Simulation summary

Compound & Symmetry & System & Method & Remark & Result & measured \\
\hline
Sc$_{2}$CoRuC$_{4}$ & P$\bar{4}$m2 & - & r2SCAN+rVV10 & - & mean atomic volume 10.8 Å³ per atom & - \\
Ta$_{4}$N$_{5}$ & I4/m & - & r2SCAN meta-GGA & - & lattice constant a 6.872 angstrom; lattice parameter c 4.274 angstrom; theoretical density 13.06 g/cm^3; ⟨d$_{NN}$⟩ 2.107 angstrom; mean interatomic distance between tantalum and its 6 nearest neighbouring atoms 2.160 angstrom & a = 6.835, c = 4.272 Å \\
Mg$_{4}$Pt$_{4}$ZnIn$_{3}$ & P$\bar{4}$3m & - & r2SCAN meta-GGA & - & E$_{f}$ -0.64 eV/atom & - \\
GaAl$_{4}$B$_{3}$N$_{8}$ & Cm & neutral nitrogen self-interstitial (N$_\text{i}$), 48-atom cell, from the pure elements & r2SCAN meta-GGA & - & ΔE$_{f}$ 2.09 eV & - \\
CoPt3 & R-3m & (11-20) surface, 8.2 Å film & r2SCAN meta-GGA & - & surface formation energy 2.18 J/m^2 & - \\
Ta$_{2}$Pt$_{4}$Ni$_{3}$ & C2/m & (001) surface plane, 7.5 Å film & r2SCAN meta-GGA & - & surface formation energy 2.54 J/m^2 & - \\
RbZn$_{2}$BO$_{3}$Cl$_{2}$ & R32 & cadmium-for-zinc substitution (Cd$_\text{Zn}$), 25% Cd & r2SCAN+D3(BJ) & - & computed largest E$_{g}$ near the Fermi energy 3.643 eV; computed HOMO-LUMO gap 3.643 eV & undoped RbZn2BO3Cl2 (R32): optical gap 6.26 eV (UV absorption) \\
MgLa$_{3}$Al$_{2}$ & P4/mmm & (110) surface plane, 10.6 Å film & r2SCAN meta-GGA & - & ⟨d$_{NN}$⟩ 3.237 angstrom; slab thickness between the outermost nuclei 8.547 angstrom; smallest interatomic separation 3.166 angstrom & - \\
Cd$_{4}$SnS$_{4}$Se & R3m & neutral cadmium vacancy defect (Vac$_\text{Cd}$) (site 1 of 4), 30-atom cell, from the pure elements & r2SCAN+SOC & doubtful: it includes the strain energy of another functional's geometry & ΔE$_{f}$ 1.16 eV & - \\
Mg$_{9}$In$_{2}$Al & P4/mmm & neutral magnesium vacancy defect (Vac$_\text{Mg}$) (site 1 of 4), 48-atom cell & HSE12s & - & density of states within about 0.4 eV of the Fermi energy 0.372 states/eV per atom & - \\
TaPd & P4/nmm & - & r2SCAN meta-GGA & - & density of states within about 0.2 eV of the Fermi energy 0.508 states/eV per atom; average Fermi velocity 5.080 10⁵ m/s & - \\
Mg4Rh2PtAu & R-3m & (10-10) surface, 3.8 Å film & DFT (PBEsol) & - & computed band gap E$_{g}$ 0.00 eV & - \\
MgZnSe2 & Cmmm & - & DFT (PBEsol) & - & Debye temperature from elastic constants 212.8 K & - \\
Ni3Bi2Se2 & I213 & neutral Ni vacancy, 28-atom cell & DFT (PBEsol) & - & density of states within about 0.4 eV of the Fermi energy 0.413 states/eV per atom & - \\
Ti$_{2}$NbC & C2/m & - & PET-OMat-S (machine-learned potential) & - & lowest zone-centre optic mode frequency (negative when imaginary) 59.25 1/cm & - \\
AuAg$_{5}$Zn$_{6}$ & Cmmm & aluminum-for-zinc substitution (Al$_\text{Zn}$) (next to 6 Ag and 2 Au), 1 in 18 & r2SCAN meta-GGA & - & average nearest-neighbor distance at the 8-coordinate dopant site 2.734 angstrom; per-atom volume change ΔV/V$_{0}$ 0.176 % & - \\
V$_{8}$AlGe$_{2}$ & C2/m & (001) surface plane, 11.2 Å film & r2SCAN meta-GGA & doubtful & magnetic moment 0.00 Bohr magnetons per atom & - \\
Ba$_{2}$OsHO$_{6}$ & Cm & neutral oxygen vacancy defect (Vac$_\text{O}$) (site 4 of 5), 30-atom cell & r2SCAN meta-GGA & not the ground state & average outward displacement of the defect's nearest neighbors 0.068 angstrom; maximum host-atom displacement 0.327 angstrom & - \\
CuPt2NiAl4 & Pmmm & - & optB88-vdW & - & mean atomic volume 13.7 Å³ per atom & - \\
Sr$_{2}$LaRh & R3m & (11$\bar{2}$0) surface plane, 4.1 Å film & HSE03 & doubtful: the cells may differ in a second way, such as a distortion that only some of them made, so their differences needn't come from the stated change & WF 2.37 eV & - \\
Fe$_{3}$Co$_{3}$Ga$_{2}$ & Pmmm & neutral cobalt on the gallium site (Co$_\text{Ga}$), 32-atom cell & r2SCAN meta-GGA & - & average outward displacement of the defect's nearest neighbors -0.047 angstrom; maximum host-atom displacement 0.067 angstrom & - \\
MgSbSe$_{2}$Br & - & (110)-oriented film, about 11 Å thick (on the ordered crystal's own axes) & HISS+SOC & - & computed smallest direct gap 2.652 eV & - \\
ordered Sc$_{0.5}$Ga$_{0.125}$Al$_{0.375}$N & Cm & carbon-for-nitrogen substitution (C$_\text{N}$) (site 6 of 8), 1 in 24 & r2SCAN meta-GGA & - & net μ$_{spin}$ per cell 1 μ_B; largest local spin magnetic moment μ$_{spin}$ 0.535 μ_B & - \\
Sc6O5 & C2/m & (010) surface, 4.7 Å film & r2SCAN meta-GGA & - & ⟨d$_{NN}$⟩ 2.166 angstrom; slab thickness between the outermost nuclei 3.360 angstrom; smallest interatomic separation 2.113 angstrom & - \\
Ag$_{4}$In & R$\bar{3}$m & (10$\bar{1}$1) surface plane, 5.1 Å film & HSE06 hybrid DFT & - & computed band gap E$_{g}$ 0.00 eV & - \\
TaWReS$_{6}$ & Cm & - & r2SCAN meta-GGA & - & hole effective mass (harmonic mean over directions) 0.750 mₑ & - \\
ZrSn3S7Se & P1 & Bi substituting for S (site 3 of 7), 1 in 14 & r2SCAN+D3(BJ) & - & average nearest-neighbor distance at the 3-coordinate dopant site 2.796 angstrom; per-atom volume change ΔV/V$_{0}$ 6.168 % & - \\
Sc$_{4}$BBi$_{2}$ & I4/mmm & (001) surface plane, 22.4 Å film & DFT-LDA & - & WF 2.97 eV & - \\
Sr$_{2}$PtSn$_{6}$ & P$\bar{3}$m1 & (0001) surface plane, 6.0 Å film & r2SCAN meta-GGA & - & WF 3.48 eV & - \\
ordered CdS$_{0.75}$Te$_{0.25}$ & Cm & - & HSE06 hybrid DFT & - & lattice constant a 15.80 angstrom; length of lattice vector b 4.289 angstrom; lattice parameter c 7.407 angstrom; theoretical density 5.037 g/cm^3; ⟨d$_{NN}$⟩ 2.588 angstrom; angle between the a and c axes of the conventional cell 117.8 degrees & - \\
V3Sn & P4/mmm & - & r2SCAN meta-GGA & - & lattice constant a 4.138 angstrom; lattice parameter c 3.517 angstrom & - \\
Ba$_{3}$Al$_{2}$Sn$_{2}$ & Immm & - & DFT (PBEsol) & - & density of states within about 0.2 eV of the Fermi energy 0.395 states/eV per atom & - \\